r²SCAN+rVV10 run on GaZr2C MAX phase finished: cell volume per atom = 16.9 A^3/atom
r²SCAN run on Li3VO4 in Pmn21 finished: cell volume per atom = 10.5 A^3/atom [measured: volume = 10.65 Å³/atom (diffraction)]
r²SCAN run on hexagonal Ir2AcAs in P6222, #180 finished: cell volume per atom = 20.8 A^3/atom
r²SCAN+rVV10 run on orthorhombic SnLuKO4 in Pnma, #62 finished: cell volume per atom = 13.6 A^3/atom
r²SCAN+rVV10 run on hexagonal GaMgLa in P-62m, #189 finished: cell volume per atom = 25.3 A^3/atom [measured: volume = 25.56 Å³/atom (diffraction)]
r²SCAN+rVV10 run on cubic TaRb3S4 in I-43m, #217 finished: cell volume per atom = 31.6 A^3/atom
optB86b-vdW run on zinc-blende GaP in F-43m finished: cell volume per atom = 20.6 A^3/atom [measured: volume = 20.24 Å³/atom (diffraction)]
rev-vdW-DF2 run on PbBiO2I in I4mm finished: cell volume per atom = 22.5 A^3/atom
r²SCAN run on TiCoGa5 in Cmmm finished: cell volume per atom = 15.1 A^3/atom
r²SCAN+rVV10 run on rhombohedral ZrTlTe2 in R3m, #160 finished: cell volume per atom = 30.2 A^3/atom
PBE run on CaTh2N3 in P-3m1 finished: cell volume per atom = 17.1 A^3/atom
r²SCAN run on tetragonal dimanganese antimonide in P4/nmm, #129 finished: cell volume per atom = 18.8 A^3/atom [measured: volume = 18.17 Å³/atom (diffraction)]